Computed values

Bi4Mn2CaSr (P4mm), uniaxial strain ε = -2.4% along [100] / GGA-PBE (remark: not the ground state) / computed band gap: 0.00 eV
Al8Cu3Pt (C222), ε_biax = +1.5% in the (001) plane / LDA / computed band gap: 0.00 eV
Sn2SrPbO6 (P-6m2), pressurized to 6 GPa / HSE06@PBE / computed band gap: 4.24 eV
CsPt2Se3 (R-3m), on the lattice of CsPt2S3 / r²SCAN / computed band gap: 1.04 eV
CuAu-ordered Ga2PAs (P-4m2) / rev-vdW-DF2 / computed band gap: 0.66 eV; vs experimental value: GaP0.5As0.5 (alloy, F-43m): band gap = 2.05 eV
SnPtS3Se (P3m1) / GW (G0W0@PBE) (remark: doubtful: the step to a band edge, which was taken from another method's bands, may not hold here) / computed band gap: 1.07 eV
RuCu2Al (R-3m), on the lattice of AgCu2Al / GGA-PBE / computed band gap: 0.00 eV
TiMo3 (Pm-3n) / GGA-PBE / computed band gap: 0.00 eV
AlInN2 (R-3m) / GW (G0W0@PBE) / computed band gap: 2.59 eV; vs experimental value: Al0.5In0.5N (alloy, wurtzite, P63mc): optical gap = 2.56 eV (film, sputtered on sapphire, degenerate n-type 10^20-10^21 cm-3, Burstein-Moss shifted)
MoSeTe, nanosheet, in-plane uniaxial ε = +1.2%, ⊥ shortest lattice translation / HSE06@PBE / computed band gap: 1.55 eV
CoAg2Al (P3m1), spins alternating (10-10) planes / GGA-PBE / computed band gap: 0.00 eV
villiaumite (sodium fluoride), +2% [110] uniaxial strain, lateral dimensions fixed / GW (G0W0@PBE) / computed band gap: 10.21 eV; vs experimental value: unstrained NaF (Fm-3m): optical gap = 10.6 eV (lowest absorption peak)
In2GaAlO6 (R3) / r2SCAN+rVV10 / computed band gap: 2.44 eV
AlB3N2P2 (Pmm2) / rVV10 / computed band gap: 0.00 eV
BST50 (P4/mmm), uniaxial strain ε = -1% along [001] / PBE0 / computed band gap: 4.02 eV; vs experimental value: BaSrTi2O6 (alloy, Pm-3m): band gap = 3.46 eV (film, optical absorption edge)
LaSnAlTiO6 (F-43m), -1.2% uniaxial strain along [001] / GGA-PBEsol / computed band gap: 1.86 eV
NiPd (Pm-3m) / r²SCAN / computed band gap: 0.00 eV
Al4PbBaTe8 (P422) / HSE06 / computed band gap: 2.18 eV
lithium nitride (P6/mmm), ε_biax = -3% in the (10-10) plane / PBE0 / computed band gap: 2.79 eV; vs experimental value: unstrained Li3N (hexagonal alpha-Li3N, P6/mmm): band gap = 2.18 eV (single crystal, optical measurement)
α-cristobalite SiO2 (P41212), +1% biaxial strain in the (110) plane / HSE06 / computed band gap: 7.58 eV; vs experimental value: unstrained SiO2 (phase not stated): band gap = 9.0 eV (indirect)
ε-FeSi (P213) / WC / computed band gap: 0.15 eV; vs experimental value: band gap = 0.06 eV (electrical transport)
In2SeS, nanosheet, +2.4% in-plane biaxial strain / BLYP / computed band gap: 0.72 eV
GaIn3O6 (R3) / GGA-PBE / computed band gap: 1.16 eV
NbTaC2 (P-6m2), +1.5% biaxial strain in (0001), no Poisson relaxation / GGA-PBE / computed band gap: 0.00 eV
Ga8Se5S3 (P3m1), ε_biax = +0.5% in the (0001) plane / HSE06@PBE / computed band gap: 1.78 eV
8H-zinc sulfide, +4.5% [0001] uniaxial strain, lateral dimensions fixed / HSE06@PBE / computed band gap: 2.82 eV; vs experimental value: unstrained ZnS (8H, P63mc): band gap = 3.83 eV
GeSb2Se2Te2 (Imm2) / RPBE / computed band gap: 0.00 eV
Ga3NO3 (P6_3/m), ε_biax = -1.2% in the (10-10) plane / HSE06@PBE / computed band gap: 1.47 eV
2H-SiC (P63mc) / LAK / computed band gap: 3.18 eV; vs experimental value: band gap = 3.33 eV (2H, indirect, exciton gap)
Mg3FeF8 (Cmmm), +3.6% shear strain between [010] and [100] / LDA / computed band gap: 0.00 eV
AlScGa2O6 (P1), ε_biax = +1% in the (100) plane / PBE0+D3(BJ)-ATM / computed band gap: 5.55 eV
GaInN2 (P3m1), ε_biax = -2% in the (0001) plane / HSE06@PBE / computed band gap: 1.35 eV; vs experimental value: In0.5Ga0.5N (alloy, wurtzite, P63mc): band gap = 1.75 eV (film, 295 K, optical absorption)